DFT-PBEsol predicts that InB5P3Sb3 in P3m1 has a volume of 16.6 Å³ per atom.
DFT-HSE06 predicts that WCoCu4 in F-43m has a volume of 12.5 Å³ per atom.
DFT-r2SCAN gives Ca3Cd2Ge4 in C2/m a volume of 23.3 Å³ per atom.
DFT-PBEsol predicts that Sc2InGaN4 in Amm2 has a volume of 13.8 Å³ per atom.
SevenNet-l3i5 (machine-learned potential) gives RuZr5N5 in C2/m a volume of 13.0 Å³ per atom.
MACE-MPA-0 (machine-learned potential) predicts that Ce2ZrO6 in P-3m1 has a volume of 12.8 Å³ per atom.
MS0 predicts that NaNbO3 in P4mm has a volume of 12.5 Å³ per atom. Measurements on NaNbO3 (Pbcm) find a volume of 11.92 Å³/atom (diffraction).
DFT-HSE06 predicts that Sr2Y2O5 in P4/mmm has a volume of 16.8 Å³ per atom.
DFT-PBEsol predicts that Ca2ScAg4Ge3 in P-4m2 has a volume of 20.5 Å³ per atom.
DFT-r2SCAN gives Cs2InH5 in P4/mmm a volume of 22.2 Å³ per atom.
DFT-HSE06 predicts that BaAg2GeS3Se in P21 has a volume of 24.9 Å³ per atom.
rev-vdW-DF2 predicts that Sn2PtS3Se3 in P3m1 (+0.5% uniaxial strain along [1-100]) has a volume of 22.9 Å³ per atom.
DFT-PBEsol predicts that CuNbO3 in C2/m has a volume of 13.8 Å³ per atom. In experiments on it, the volume is 13.54 Å³/atom (diffraction).
DFT-r2SCAN predicts that Cd2TaN3 in C2/m (under uniaxial strain of +2.4% in the [100] direction) has a volume of 12.7 Å³ per atom.
r2SCAN+D3(BJ) predicts that AuAgBr5 in C2/m (biaxial ε∥ = +1.6%, (100) plane) has a volume of 32.4 Å³ per atom.
DFT-PBEsol predicts that Ba2HfBiO6 in P-1 has a volume of 15.3 Å³ per atom.
DFT-r2SCAN predicts that Co4PtAl5 in P4/mmm (biaxial ε∥ = -1.6%, (001) plane) has a volume of 11.7 Å³ per atom.
DFT-r2SCAN predicts that ZnO in R3m has a volume of 11.9 Å³ per atom. As measured, ZnO (P63mc) has a volume of 11.90 Å³/atom (293 K, diffraction).
DFT-HSE06 gives HfMnAu6 in C2/m a volume of 17.7 Å³ per atom.
PET-OMAD-S (machine-learned potential) gives MgScPt4Si2 in Amm2 a volume of 15.5 Å³ per atom.
DFT-PBEsol gives In3AuSb4 in P4/mmm a volume of 26.3 Å³ per atom.
WC gives Li4Zn3 in P6/mmm a volume of 14.9 Å³ per atom.
GAM predicts that Cs2CuAuCl6 in I4/mmm has a volume of 31.0 Å³ per atom.
rev-vdW-DF2 predicts that AsSe in C2/c (external pressure of 4.5 GPa) has a volume of 22.7 Å³ per atom. As measured, AsSe (P21/c) at ambient pressure has a volume of 26.68 Å³/atom (diffraction).